When Cu4In3Sn in Pmm2, no. 25 is calculated with DFT-r2SCAN, the electronic DOS in a window of about ±0.4 eV centered on the Fermi energy is 0.304 states/eV per atom.
When indium substituting for vanadium (In_V) (site 1 of 3) in HfV3O8 in Pmmm, no. 47 (1 in every 9 substituted) is calculated with DFT-r2SCAN, the a-axis lattice constant is 3.055 angstrom, the cell parameter along the b axis is 6.479 angstrom, the lattice parameter c is 6.511 angstrom, the mean distance between the dopant and its 6 nearest neighbours is 2.136 angstrom and the volumetric strain based on volume per atom is 2.095 %.
When InGaAl10Sb2As10 in Fmm2, no. 42 is calculated with DFT-r2SCAN, the ΔE_mix vs. Pmm2 InAl5SbAs5 and Pmm2 GaAl5SbAs5 is 0.754 meV/atom.
When the (100) surface of GaAl4P2As3 in I-4m2, no. 119 (5.9 Å thin film) is calculated with DFT-r2SCAN, the calculated band-gap energy is 0.66 eV.
When PdAl4Si in R-3m, no. 166 is calculated with DFT-r2SCAN, the heat of formation is -0.31 eV atom⁻¹.
When P2WO8 in P-3m1, no. 164 is calculated with rVV10, the average electron effective mass is 0.66 m_e.
We ran HLE17 on K2Mg2AsBi in P4mm, no. 99 (remark: doubtful) and found that its directionally averaged hole effective mass (harmonic mean) is 0.617 m_e.
We ran PET-OMAD-S (machine-learned potential) on TiIrAl2 in I-4m2, no. 119 (remark: doubtful: it relaxed to a cell whose proportions differ from the given one's by over 8%) and found that its heat of formation is -0.64 eV atom⁻¹.
When a neutral N vacancy in In4NP3 in Pmm2 (32-atom cell) is calculated with DFT (LDA) (remark: doubtful), the total spin moment ms of the cell is 0.353 Bohr magnetons and the highest spin magnetic moment among all atomic sites is 0.057 Bohr magnetons.
We ran HSEsol on Ti2AlC MAX phase in P6_3/mmc, no. 194 and found that its electronic DOS in a window of about ±0.4 eV centered on the Fermi energy is 0.261 states/eV per atom.
We ran SG4 on the (010) surface of Y3Sc2AlN6 in C2/m (14.7 Å film) and found that its ionization potential is 2.67 eV.
Experimentally, ZnS (phase not stated) has a hole mass of 0.57 m_e (weighted average). We ran DFT-PBEsol on ZnS in Cm and found that its directionally averaged hole effective mass (harmonic mean) is 0.383 m_e.
When 4H hexagonal Ag is calculated with AM05, the electronic DOS in a window of about ±0.4 eV centered on the Fermi energy is 0.283 states/eV per atom.
When a neutral platinum antisite on the palladium site (Pt_Pd) in ScPt5Pd2 in I4/mmm, no. 139 (32 atoms per supercell) is calculated with r²SCAN+SOC, the electronic DOS in a window of about ±0.4 eV centered on the Fermi energy is 0.865 states/eV per atom.
When scheelite ErCrO4 is calculated with DFT-PBEsol, the a-axis lattice constant is 4.982 angstrom, the lattice parameter c is 11.17 angstrom, the ρ_calc is 6.788 g/cm^3, the average nearest-neighbor distance ⟨dNN⟩ is 1.800 angstrom and the shortest interatomic distance is 1.690 angstrom.
We ran rVV10 on a neutral bromine monovacancy (v_Br) (next to 1 Mn and 2 V) in V2MnBr6 in C2/m, no. 12 (27 atoms per supercell) (remark: not the ground state; doubtful: the moment doesn't fit the electron count, so bands are partly filled on this k-mesh) and found that its total spin moment ms of the cell is 33.61 Bohr magnetons and its highest spin magnetic moment among all atomic sites is 4.500 Bohr magnetons.
In experiments on bulk AlP (F-43m), the band gap is 2.45 eV (300 K, indirect absorption edge). When the (001) surface of AlP in P4_2/mnm, no. 136 (15.6 Å thin film) is calculated with WC, the calculated band-gap energy is 1.69 eV.
Measurements on Zn0.8Mg0.2O (alloy, wurtzite, P63mc) find an optical gap of 3.75 eV (film, 300 K, nominal composition, Mg fraction 0.1725 by EDX, Tauc plot of absorption). We ran vdW-DF3-opt2 on MgZn4O5 in Immm and found that its calculated maximum bandgap in the neighbourhood of the Fermi energy is 1.316 eV and its calculated highest occupied to lowest unoccupied eigenvalue gap is 1.316 eV.
We ran DFT-PBEsol on the (100) surface of Pt2GeSn in Pmmn (4.0 Å film) and found that its electronic DOS in a window of about ±0.2 eV centered on the Fermi energy is 0.566 states/eV per atom.
When the (010) surface of HfNb3CN2 in Imm2 (11.1 Å film) is calculated with r²SCAN+rVV10, the surface energy is 2.05 J m-2.
We ran HISS on the (001) surface of Nb2Sn3 in Cmce, no. 64 (7.1 Å thin film) and found that its calculated band-gap energy is 0.00 eV.
We ran rev-vdW-DF2 on a neutral Ni vacancy (next to 6 Cu, 2 Ni and 4 Sn) in Ni3Cu3Sn2 in Pmmm (32-atom cell, from the pure elements) (remark: doubtful: it includes the strain energy of another functional's geometry) and found that its E_f is 0.54 eV.
When sulfur substituting for bromine (S_Br) in ZrIBr2 in Cmcm, no. 63 (1 in every 16 substituted) is calculated with HSE06+D3(BJ), the electronic DOS in a window of about ±0.4 eV centered on the Fermi energy is 0.082 states/eV per atom.
When an ultrathin sheet of Sc2CF2 in P-3m1, no. 164 (1-layer-thick film) is calculated with r²SCAN+D3(BJ), the heat of formation is -2.69 eV atom⁻¹.